{"formula": "KMgLaTeO6", "sg": "F-43m", "xc": "GGA-PBE", "volume [Å3/atom]": 12.7}
{"formula": "W3MoO12", "sg": "I4mm", "case": "under an applied pressure of 4 GPa", "xc": "r²SCAN", "volume [Å3/atom]": 13.7}
{"formula": "57R-SiC", "xc": "EDIP (force field)", "volume [Å3/atom]": 10.4, "measured": "SiC (P3m1): volume 10.34 Å³/atom (diffraction)"}
{"formula": "In6P5As", "sg": "C222", "case": "(001) plane strained biaxially by -2.4%", "xc": "LDA", "volume [Å3/atom]": 24.8}
{"formula": "Cu", "sg": "I4/mmm", "xc": "LDA", "volume [Å3/atom]": 11.0, "measured": "Cu (Fm-3m): volume 11.81 Å³/atom (diffraction)"}
{"formula": "Ni3Cu3Sn2", "sg": "Pmm2", "xc": "GGA-PBEsol", "volume [Å3/atom]": 13.0}
{"formula": "SnSi4C5", "sg": "I-4m2", "case": "under an applied pressure of 5 GPa", "xc": "GGA-PBEsol", "volume [Å3/atom]": 11.1}
{"formula": "SiSn", "sg": "P3m1", "xc": "GGA-PBE", "volume [Å3/atom]": 27.8}
{"formula": "ScAlN2", "sg": "R-3m", "xc": "LDA", "volume [Å3/atom]": 9.5}
{"formula": "GeGaInSe4", "sg": "I-4m2", "xc": "MACE-MPA-0 (machine-learned potential)", "volume [Å3/atom]": 24.7}
{"formula": "Cd2Sn2S3Te", "sg": "Pmmm", "xc": "r²SCAN", "volume [Å3/atom]": 24.3}
{"formula": "Cd2SbTaAs4", "sg": "Pmm2", "xc": "GGA-PBEsol", "volume [Å3/atom]": 27.7}